Calculated properties

According to r²SCAN, tetragonal NbRu3TaTi in P4mm, #99 has a computed energy gap of 0.00 eV.

According to WC, trigonal CdS2SeZn2 in P3m1, #156 has a computed energy gap of 1.07 eV.

Experimentally, unstrained PbS (Fm-3m) has a band gap of 0.41 eV (powder, diffuse reflectance). At the HSE level, rock salt PbS (+1% [110] uniaxial strain) shows a computed energy gap of 0.80 eV.

According to HSEsol+SOC, tetragonal Cu2InSiSr2 in P4mm, #99 (at the lattice parameters of Sr2Ir2InSi) has a computed energy gap of 0.00 eV.

At the r²SCAN level, cubic Co4IrTa in F-43m, #216 shows a computed energy gap of 0.00 eV.

According to HISS, rhombohedral CoRuSi3V in R3m, #160 has a computed energy gap of 0.00 eV.

At the HSE level, tetragonal Co2Pb2Sr in I4/mmm, #139 (at the lattice parameters of SrCo2Sn2) shows a computed energy gap of 0.00 eV.

At the HSE06+D3 level, orthorhombic F3HSi in Cmc21, #36 (1.5 GPa) shows a computed energy gap of 10.16 eV.